Calculated properties

Formula; Space group; System; Method; Remark; Result; expt.
trigonal ordered Ga0.75Al0.25As (11-20); P3m1; 6.0 Å film; r²SCAN; -; theoretical smallest valence-to-conduction band gap at the same k-point 1.202 eV; Ga0.75Al0.25As (alloy, F-43m): band gap 1.81 eV (film, 300 K, direct, reflectivity)
trigonal H2Cd2O2BrCl; P3m1; selenium atom occupying a bromine lattice site, 1 in 4; r²SCAN; doubtful; "total magnetization of the cell 0.375 Bohr magnetons; largest local spin magnetic moment μ_spin 0.184 Bohr magnetons"; -
hexagonal WSeS; P-6m2; -; r²SCAN; -; "theoretical widest band gap in the vicinity of the Fermi level 0.711 eV; theoretical energy of the lowest unoccupied state relative to the highest occupied state 0.711 eV"; WSeS (P3m1): optical gap 1.89 eV (film, 1 layer, 4 K, reflectance contrast and photoluminescence)
orthorhombic tridymite (SiO2); C2221; (110) face, 4.4 Å film; GGA-PBE; -; surface energy per unit area 0.51 J m-2; SiO2 (amorphous): mean surface energy 0.27 J/m² (surface enthalpy)
monoclinic Sc5GaN6 (100); C2/m; 6.8 Å film; GGA-PBE; -; theoretical E_gap 0.65 eV; -
monoclinic SnSi3GeC3; Cm; -; GGA-PBE; doubtful: it includes the strain energy of another functional's geometry; formation enthalpy 0.39 eV/atom; -
rhombohedral ordered Zr0.5Ti0.5N; R-3m; -; GGA-PBE; -; V/N 10.9 Å³/atom; -
monoclinic Cd3SSe2; Cm; neutral cadmium-site vacancy (site 4 of 6), 36-atom cell; r²SCAN; doubtful: the moment doesn't fit the electron count, so bands are partly filled on this k-mesh; "total magnetization of the cell 1.241 Bohr magnetons; largest local spin magnetic moment μ_spin 0.201 Bohr magnetons"; -
tetragonal Ni4AgCuSn2; P4/mmm; -; SevenNet-l3i5 (machine-learned potential); doubtful: it relaxed to a cell whose proportions differ from the given one's by over 8%; formation enthalpy -0.12 eV/atom; -
monoclinic Co10AgPd3; Pm; -; MACE-MPA-0 (machine-learned potential); -; "S-wave velocity of the polycrystalline material 2.962 km/s; Debye temperature derived from elastic moduli 423.1 K"; -
Ti4SiPd; P-6m2; -; GGA-PBE; -; mean density of states in a window of roughly ±0.2 eV centred on EF 0.932 states/eV per atom; -
monoclinic ordered BaI1.25Cl0.75; Pm; -; GGA-PBEsol; doubtful: it includes the strain energy of another functional's geometry; ΔH_mix relative to BaCl2 (Pnma) and BaI2 (Pnma) -2.275 meV/atom; -
rhombohedral ordered In0.2Ga0.8Sb (11-20); R3m; 6.6 Å film; RPBE; -; ionization potential 4.37 eV; -
orthorhombic ordered In0.25Ga0.75P0.75As0.25; Amm2; -; GFN1-xTB (tight binding); -; V/N 23.4 Å³/atom; -
YCI; -; lutetium atom occupying an yttrium lattice site in a sheet, 1 in 8; GGA-PBE; -; substitutional energy 0.37 eV; -
Janus PtSSe; P3m1; sheet, 5 layers; PBE+D3(BJ); -; "avg. NN distance rNN 2.451 Å; separation of the outermost nuclei along the surface normal 21.55 Å; average layer-to-layer distance 4.755 Å"; -
TaN; -; slab model of the (11-20) surface, about 10 Å thick; r²SCAN; -; work function φ 4.59 eV; -
monoclinic Ta2NbSe2Te4; Cm; neutral niobium on the tellurium site (site 2 of 4), 27-atom cell, from the pure elements; PET-OMat-S (machine-learned potential); doubtful: it includes the strain energy of another functional's geometry; ΔEf 2.70 eV; -
NbWMo; Fmm2; (010) surface, 11.3 Å film; GGA-PBE; -; mean density of states in a window of roughly ±0.2 eV centred on EF 0.798 states/eV per atom; -
hexagonal TaWCo6; P-6m2; platinum atom occupying a cobalt lattice site (site 1 of 2), 8.33% Pt; vdW-DF2; -; "mean density of states in a window of roughly ±0.4 eV centred on EF 0.760 states/eV per atom; spin polarization near the Fermi level -12.23 %; total magnetization of the cell 4.122 Bohr magnetons; largest local spin magnetic moment μ_spin 0.470 Bohr magnetons"; -
MgCr2O4; Fd-3m; Mn substituting for Cr, 12.5% Mn; GGA-PBEsol; not the ground state; "theoretical widest band gap in the vicinity of the Fermi level 0.202 eV; theoretical energy of the lowest unoccupied state relative to the highest occupied state 0.202 eV"; MgCr2O4 (Fd-3m): band gap 3.47 eV (nanostructure, UV-vis absorbance)
trigonal GaAl2As3; P3m1; -; GGA-PBEsol; -; "theoretical widest band gap in the vicinity of the Fermi level 1.068 eV; theoretical energy of the lowest unoccupied state relative to the highest occupied state 1.068 eV"; -
orthorhombic InLiO; Cmmm; neutral indium-site vacancy, under -0.8% of biaxial strain in the (110) plane (on the ordered crystal's own axes), 24-atom cell; DFT-LDA; -; "average displacement of first-nearest-neighbor atoms away from the defect site 0.342 Å; maximum host-atom displacement 0.871 Å"; -
monoclinic ordered KTa0.5Nb0.5O3; Pm; neutral oxygen-site vacancy (site 4 of 5), 30-atom cell; HSEsol; doubtful: the moment doesn't fit the electron count, so bands are partly filled on this k-mesh; "theoretical widest band gap in the vicinity of the Fermi level 2.574 eV; theoretical energy of the lowest unoccupied state relative to the highest occupied state 0.000 eV; total magnetization of the cell 0.500 Bohr magnetons; largest local spin magnetic moment μ_spin 0.088 Bohr magnetons"; undoped KTa0.5Nb0.5O3 (alloy): band gap 3.6 eV
triclinic ordered Ge0.75Si0.25; P-1; neutral silicon on the germanium site (next to 2 Ge and 2 Si), 32-atom cell; rev-vdW-DF2; -; "theoretical widest band gap in the vicinity of the Fermi level 0.328 eV; theoretical energy of the lowest unoccupied state relative to the highest occupied state 0.328 eV"; -
trigonal NiCuAl (11-20); P3m1; 6.7 Å film; r²SCAN; -; theoretical E_gap 0.00 eV; -
monoclinic ordered Ta0.5Nb0.5Ga3; C2/m; neutral gallium-site vacancy (next to 8 Ga, 3 Nb and 1 Ta), 24-atom cell; AM05; -; mean density of states in a window of roughly ±0.4 eV centred on EF 0.319 states/eV per atom; -
monoclinic HfSnS2Se2; P2/m; two-dimensional structure, 1 layer; PBE+D3(BJ); -; formation enthalpy -0.82 eV/atom; -
InAlN2; P3m1; neutral In vacancy (site 3 of 3), 36-atom cell; GGA-PBE; doubtful; largest local spin magnetic moment μ_spin 0.495 Bohr magnetons; -
orthorhombic ordered Ta0.5Nb0.5As0.5P0.5; Imm2; -; rev-vdW-DF2; doubtful: it includes the strain energy of another functional's geometry; formation enthalpy -0.80 eV/atom; -
orthorhombic Sn3ZnO4; Pmm2; -; PBE+D3(BJ); -; static dielectric constant ε0 16.5; -
tetragonal SrCdGeTe4 (100); P-42m; 21.0 Å film; PBEsol+D3; -; ionization potential 5.39 eV; -